DFT results

* Nb2V3Fe (space group R-3m), -3% biaxial strain in the (0001) plane: SevenNet-l3i5 (machine-learned potential) (remark: without LO-TO splitting) highest phonon wavenumber at q = 0 (without LO–TO splitting) 373 1/cm
* LaCdGa2Al (space group I-4m2, tetragonal): PET-OMat-S (machine-learned potential) E_form -0.45 eV per atom
* Rb2SrCd2S4 (space group C2/m, monoclinic): r2SCAN+D3(BJ) static ε_r 9.3
* Cs2SiAs2 (space group Ibam, orthorhombic): r2SCAN mean atomic volume 36.2 A^3/atom; vs measured: volume = 35.06 Å³/atom (diffraction)
* ScZr3 (space group P4/mmm, tetragonal): HSE06 density of states N(E) averaged over approximately E_F ± 0.2 eV 1.032 states/eV per atom, avg. Fermi velocity v_F 2.820 10⁵ m/s
* Zr3AgZn2 (space group P4/mmm, tetragonal), -1.6% biaxial strain in the (001) plane: HSE06 density of states N(E) averaged over approximately E_F ± 0.2 eV 0.468 states/eV per atom, energy relative to the unstrained structure 2.568 meV per atom, average of the two in-plane principal stresses (tension taken as positive) -1.509 GPa
* MgZr3Pt2PdAl2 (space group Amm2): HSE06 density of states N(E) averaged over approximately E_F ± 0.2 eV 0.328 states/eV per atom
* BaPtAl2 (space group R3m, rhombohedral): HSE06 density of states N(E) averaged over approximately E_F ± 0.2 eV 0.637 states/eV per atom, avg. Fermi velocity v_F 3.864 10⁵ m/s